hexagonal tricesium bismuthide [P63/mmc, #194] was studied in PET-MAD-S 1.6 (machine-learned potential), where its average volume per atom equals 53 Å3/atom.
Within r2SCAN+rVV10, tetragonal Sn2GeSi [P-4m2, #115] is found to have an average volume per atom of 28 Å3/atom.
Within PET-OMat-S+D3(BJ) (machine-learned potential), AlB3N4 [Imm2] (at 0.5 GPa) is found to have an average volume per atom of 10 Å3/atom.
Within PBEsol, cubic AlLaO3 is found to have an average volume per atom of 11 Å3/atom. In experiments on it, the volume is 11.11 Å³/atom (diffraction).
rock-salt lead monoselenide was studied in PBEsol, where its average volume per atom equals 30 Å3/atom. Experimentally, it has a volume of 28.71 Å³/atom (diffraction).
rhombohedral Ag2SeP [R-3m, #166] was studied in PBE, where its average volume per atom equals 19 Å3/atom.
hexagonal NbZrN2 [P-6m2, #187] was studied in PBEsol, where its average volume per atom equals 11 Å3/atom.
Within SevenNet-0+D3(BJ) (machine-learned potential), orthorhombic zirconium(IV) silicate [F222, #22] is found to have an average volume per atom of 19 Å3/atom. As measured, ZrSiO4 (I41/amd) has a volume of 10.94 Å³/atom (diffraction).
Within SevenNet-0 (machine-learned potential), hexagonal Tl2VCS [P-6m2, #187] is found to have an average volume per atom of 20 Å3/atom.
Within PBE, tetragonal Fe2CoPd [P4/mmm, #123] is found to have an average volume per atom of 13 Å3/atom.
Within SevenNet-0 (machine-learned potential), tetragonal EuSrO2 [P4/mmm, #123] is found to have an average volume per atom of 17 Å3/atom.
hexagonal Pb3Si3N8 [P-6, #174] was studied in PBEsol, where its average volume per atom equals 14 Å3/atom.
Within PBEsol, triclinic Ge2SnSiO8 [P1, #1] (under biaxial strain of -0.75% in the (001) plane) is found to have an average volume per atom of 17 Å3/atom.
Co3Bi2Te2 [C2/m] was studied in PBE, where its average volume per atom equals 23 Å3/atom.
LiAg2Sb [Fm-3m] was studied in PBE, where its average volume per atom equals 19 Å3/atom.
Within LDA, α-Ti [P63/mmc] is found to have an average volume per atom of 16 Å3/atom. In the lab, Ti (P63/mmc) shows a volume of 17.64 Å³/atom (diffraction).
tetragonal Sn3Ge [P-4m2, #115] (under biaxial strain of -1.6% in the (001) plane) was studied in GFN1-xTB (tight binding), where its average volume per atom equals 31 Å3/atom.
Within r2SCAN, orthorhombic ZnB4Sn [Pmmm, #47] (16 GPa) is found to have an average volume per atom of 10 Å3/atom.
monoclinic NbCr2AlP4 [Pm, #6] (6 GPa) was studied in PBE, where its average volume per atom equals 14 Å3/atom.
MnCoAs4 [P2/m] was studied in PBEsol, where its average volume per atom equals 15 Å3/atom.
tetragonal PdHgPb4 [I422, #97] was studied in rSCAN, where its average volume per atom equals 26 Å3/atom.
MgLaLuO4 [I4mm] (at 6 GPa) was studied in MACE-MPA-0 (machine-learned potential), where its average volume per atom equals 12 Å3/atom.
Ga5Al3Se8 [P3m1] was studied in PET-MAD-S 1.6+D3(BJ) (machine-learned potential), where its average volume per atom equals 24 Å3/atom.
Within PBE+D3(BJ), rhombohedral AlIn2GaO6 [R3, #146] (under biaxial strain of -3% in the (0001) plane) is found to have an average volume per atom of 11 Å3/atom.
Within PBE+D3(BJ), tetragonal Hf2CTe2 [I4/mmm, #139] is found to have an average volume per atom of 25 Å3/atom.
α-ruthenium tetraphosphide was studied in r2SCAN, where its average volume per atom equals 15 Å3/atom. In the lab, RuP4 (P-1) shows a volume of 15.44 Å³/atom (diffraction).
monoclinic AlGa3O6 [Cm, #8] (-1% [001] uniaxial strain) was studied in PBE, where its average volume per atom equals 11 Å3/atom.
rhombohedral MgZnO2 [R3m, #160] (under biaxial strain of +2% in the (10-10) plane) was studied in PBE, where its average volume per atom equals 13 Å3/atom.
Within MS2, orthorhombic Ta3TiC4 [Cmmm, #65] is found to have an average volume per atom of 11 Å3/atom.
Within PET-OMAD-S (machine-learned potential), CsOs2O6 [Fd-3m] (-3% biaxial strain in the (001) plane) is found to have an average volume per atom of 14 Å3/atom.
Within PBEsol, Ti3NbO8 [P-4m2] is found to have an average volume per atom of 10 Å3/atom.
Within PBEsol, LiBiO3 [R3c] (at 12 GPa) is found to have an average volume per atom of 11 Å3/atom.